{"formula": "beta-nickel monosulfide(11-20) surface", "case": "18.8 Å thick film", "xc": "r2SCAN", "DOS near E_F (about ±0.2 eV) [states/eV per atom]": 0.368}
{"formula": "zincblende gallium(III) phosphide(1 1 0) surface", "case": "11.7 Å thick film", "xc": "PBEsol", "ionisation energy [eV]": 5.35, "expt.": "ionisation energy 6.01 eV ((110) face)"}
{"formula": "tetragonal CdPbO2 (cadmium lead oxide)", "sg": "P4mm, No. 99", "xc": "PBE0@PBE", "theoretical band gap E_g [eV]": 3.10}
{"formula": "rhombohedral CSc2Se(11-20) surface", "sg": "R3m, No. 160", "case": "7.6 Å thick film", "xc": "r2SCAN", "ionisation energy [eV]": 3.95}